DFT results

PBE predicts that tetragonal MgC2 (I4/mmm, #139) has a lattice parameter along the a axis of 3.646 Å and a c of 5.628 Å. In the lab, MgC2 (I4/mmm) shows c = 5.03 Å (CaC2 type).
PBE predicts that Cd incorporated on the Cu sublattice in rhombohedral Cu2NiTi3S8 (R-3m, #166) (1 in 4) has a lattice parameter along the a axis of 7.079 Å, a c of 17.64 Å, an average distance from the impurity site to the 4 nearest atoms of 2.461 Å and a relative change in volume per atom of 3.406 %.
r2SCAN predicts that Cu incorporated on the Fe sublattice (4-fold site) in tetragonal Fe3O4 (I41/amd, #141) (1 in 12) has a lattice parameter along the a axis of 5.919 Å, a c of 8.376 Å, an average distance from the impurity site to the 4 nearest atoms of 1.973 Å and a relative change in volume per atom of 0.652 %.
PBEsol predicts that Au incorporated on the Cd sublattice in hexagonal CsCdBr3 (P63/mmc, #194) (1 in 6) has a lattice parameter along the a axis of 7.583 Å, a c of 6.755 Å, an average distance from the impurity site to the 6 nearest atoms of 2.775 Å and a relative change in volume per atom of 0.158 %.
PBE predicts that P incorporated on the Se sublattice in rhombohedral ordered PbSe0.5Te0.5 (R-3m, #166) (1 in 7) has a lattice parameter along the a axis of 4.493 Å, a c of 22.14 Å, an average distance from the impurity site to the 6 nearest atoms of 2.960 Å and a relative change in volume per atom of -1.690 %.
PBE predicts that Ti incorporated on the Ga sublattice (site 2 of 2) in monoclinic GaAl2N3 (Cm, #8) (1 in 6) has a lattice parameter along the a axis of 11.55 Å, a unit-cell parameter b of 3.174 Å, a c of 7.505 Å, an average distance from the impurity site to the 4 nearest atoms of 2.002 Å and a relative change in volume per atom of 0.764 %.
PBEsol gives monoclinic ordered Zr0.5Ti0.5SiO4 (Pm, #6) a lattice parameter along the a axis of 5.068 Å, a unit-cell parameter b of 5.771 Å, a c of 7.729 Å and a β angle of the conventional unit cell of 90.22 deg.
PBE predicts that LiRuF6 (R-3) (remark: doubtful) has a lattice parameter along the a axis of 5.301 Å. Experiment gives it a = 5.074, c = 13.524 Å (299 K, synchrotron powder XRD).
r2SCAN predicts that Ga incorporated on the Al sublattice (site 1 of 2) in trigonal Ti8Al4CN3 (P-3m1, #164) (8.33% Ga) has a lattice parameter along the a axis of 3.002 Å, a c of 27.20 Å, an average distance from the impurity site to the 12 nearest atoms of 2.915 Å and a relative change in volume per atom of -0.120 %.
PBEsol predicts that CoSb2O6 (P42/mnm) has a lattice parameter along the a axis of 4.660 Å, a c of 9.378 Å, a density ρ of 6.499 g/cm^3, a ⟨d_NN⟩ of 2.006 Å and a shortest interatomic distance d_min of 2.005 Å. In the lab, it shows a = 4.65, c = 9.276 Å (trirutile).
PBE predicts that B2 CoAl (Pm-3m, #221) has a lattice parameter along the a axis of 2.851 Å, a density ρ of 6.156 g/cm^3, a ⟨d_NN⟩ of 2.469 Å and a mean Al–neighbor distance (8 nearest neighbors) of 2.469 Å. Experimentally, CoAl (Pm-3m) has a = 2.86 Å and a density of 6.1 g/cm³.
PBEsol predicts that Fe incorporated on the Co sublattice in delafossite PtCoO2 (1 in 7) has a lattice parameter along the a axis of 2.805 Å, a c of 17.79 Å, an average distance from the impurity site to the 6 nearest atoms of 1.894 Å and a relative change in volume per atom of 0.135 %.
PBE predicts that D019 Mg0.75Cd0.25 has a lattice parameter along the a axis of 6.312 Å, a c of 5.066 Å, a density ρ of 3.521 g/cm^3, a ⟨d_NN⟩ of 3.112 Å and a shortest interatomic distance d_min of 3.112 Å. In the lab, it shows a = 6.31 Å (hP8).
PBEsol gives As substituting for Sn in AuSn4 (C2/c) (1 in 24) a lattice parameter along the a axis of 6.494 Å, a unit-cell parameter b of 11.68 Å, a c of 6.491 Å, an average distance from the impurity site to the 4 nearest atoms of 2.840 Å and a relative change in volume per atom of -1.614 %.
PBEsol gives Ni incorporated on the Mn sublattice in cubic MnZn (Pm-3m, #221) (12.5% Ni) a lattice parameter along the a axis of 2.922 Å, an average distance from the impurity site to the 8 nearest atoms of 2.494 Å and a relative change in volume per atom of -1.412 %.
PBE predicts that N incorporated on the O sublattice in rokühnite (H4FeO2Cl2) (25% N) has a lattice parameter along the a axis of 7.949 Å, a unit-cell parameter b of 8.678 Å, a c of 3.576 Å, an average distance from the impurity site to the 2 nearest atoms of 1.022 Å and a relative change in volume per atom of 0.047 %.
PBE gives tetragonal VTaC2 (P4/mmm, #123) a lattice parameter along the a axis of 3.081 Å, a c of 4.340 Å, a density ρ of 10.31 g/cm^3, a ⟨d_NN⟩ of 2.170 Å and a shortest interatomic distance d_min of 2.170 Å.
PBEsol predicts that an ultrathin sheet of ordered Sn0.75Ge0.25Te0.75S0.25Se (remark: doubtful) has a lattice parameter along the a axis of 7.565 Å and a unit-cell parameter b of 13.16 Å.
r2SCAN gives monoclinic ordered Ge0.75Si0.25O2 (C2, #5) a lattice parameter along the a axis of 7.046 Å, a unit-cell parameter b of 7.040 Å, a c of 7.024 Å, a density ρ of 3.564 g/cm^3, a ⟨d_NN⟩ of 1.694 Å and a β angle of the conventional unit cell of 90.01 deg.
PBEsol predicts that P incorporated on the Te sublattice (site 3 of 3) in monoclinic ordered Mg0.5Zn0.5Se0.25Te0.75 (Pm, #6) (under +2% of biaxial strain in the (001) plane ({0001} on the underlying hexagonal axes), 1 in 12) has a lattice parameter along the a axis of 7.400 Å, a unit-cell parameter b of 4.413 Å, a c of 7.618 Å, an average distance from the impurity site to the 4 nearest atoms of 2.430 Å and a relative change in volume per atom of -1.393 %.
PBE gives In incorporated on the Mg sublattice (site 1 of 2) in trigonal ordered Mg0.5Zn0.5O (P3m1, #156) (1 in 8) a lattice parameter along the a axis of 3.329 Å, a c of 10.52 Å, an average distance from the impurity site to the 4 nearest atoms of 2.127 Å and a relative change in volume per atom of 2.751 %.
PBEsol predicts that As incorporated on the Se sublattice in a sheet of ordered AlTe0.5Se0.5 (1 in 9) has a lattice parameter along the a axis of 3.912 Å, a vertical height h between the lowest and highest atoms of 5.043 Å, an average distance from the impurity site to the 3 nearest atoms of 2.455 Å and a per-atom area change ΔA/A_0 of 0.795 %.
PBE gives MoO3 (Pm-3m) a lattice parameter along the a axis of 3.817 Å, a density ρ of 4.298 g/cm^3, a ⟨d_NN⟩ of 1.909 Å and a mean Mo–neighbor distance (6 nearest neighbors) of 1.909 Å. When MoO3 (molybdite, Pnma) is measured, the density is 4.72 g/cm³ (calculated from X-ray cell).
PBE predicts that Sn incorporated on the Ti sublattice in ilmenite CoTiO3 (1 in 8) has a lattice parameter along the a axis of 5.102 Å, a c of 14.03 Å, an average distance from the impurity site to the 6 nearest atoms of 2.093 Å and a relative change in volume per atom of 1.756 %.
r2SCAN predicts that N incorporated on the C sublattice (next to 4 Ti and 2 W) in orthorhombic Ti3WC2 (Ima2, #46) (1 in 8) has a lattice parameter along the a axis of 6.207 Å, a unit-cell parameter b of 7.874 Å, a c of 6.225 Å, an average distance from the impurity site to the 6 nearest atoms of 2.095 Å and a relative change in volume per atom of -0.776 %.
r2SCAN predicts that Bi incorporated on the Sn sublattice (site 1 of 2) in orthorhombic ZrAg5Sn2 (Pmm2, #25) (1 in 8) has a lattice parameter along the a axis of 4.706 Å, a unit-cell parameter b of 5.896 Å, a c of 5.751 Å, an average distance from the impurity site to the 12 nearest atoms of 3.128 Å and a relative change in volume per atom of 1.383 %.
PBE gives monoclinic Sr2Pb2As3Cl3 (Cm, #8) a lattice parameter along the a axis of 15.78 Å, a unit-cell parameter b of 4.409 Å, a c of 9.300 Å, a density ρ of 5.212 g/cm^3, a ⟨d_NN⟩ of 2.901 Å and a β angle of the conventional unit cell of 114.9 deg.
PBE+D3(BJ) gives trigonal WSSe (P3m1, #156) a lattice parameter along the a axis of 3.215 Å and a c of 24.94 Å.
PBEsol gives monoclinic GeSi2N4 (Pm, #6) a lattice parameter along the a axis of 7.755 Å, a unit-cell parameter b of 2.966 Å and a c of 7.764 Å.
PBEsol gives Pb incorporated on the Pt sublattice in trigonal PtPd2 (P-3m1, #164) (25% Pb) a lattice parameter along the a axis of 2.800 Å, a c of 6.753 Å, an average distance from the impurity site to the 12 nearest atoms of 2.805 Å and a relative change in volume per atom of 4.251 %.
r2SCAN gives In incorporated on the Hg sublattice in trigonal MgCdHgS3 (P3m1, #156) (1 in 4) a lattice parameter along the a axis of 4.143 Å, a c of 10.10 Å, an average distance from the impurity site to the 4 nearest atoms of 2.504 Å and a relative change in volume per atom of 1.297 %.
r2SCAN predicts that Sb incorporated on the Te sublattice in marcasite FeTe2 (Pnnm, #58) (1 in 16) has a lattice parameter along the a axis of 5.279 Å, a unit-cell parameter b of 6.243 Å, a c of 3.839 Å, an average distance from the impurity site to the 3 nearest atoms of 2.579 Å and a relative change in volume per atom of -0.482 %.